At the revPBE level, BaSi2O5 (space group Pnma) shows a volume of 16.1 Å³/atom. When it is measured, the volume is 15.05 Å³/atom (diffraction).

At the MS2 level, Na2Ga2GeS6 (space group Fdd2) shows a volume of 23.7 Å³/atom. When it is measured, the volume is 23.31 Å³/atom (293 K, diffraction).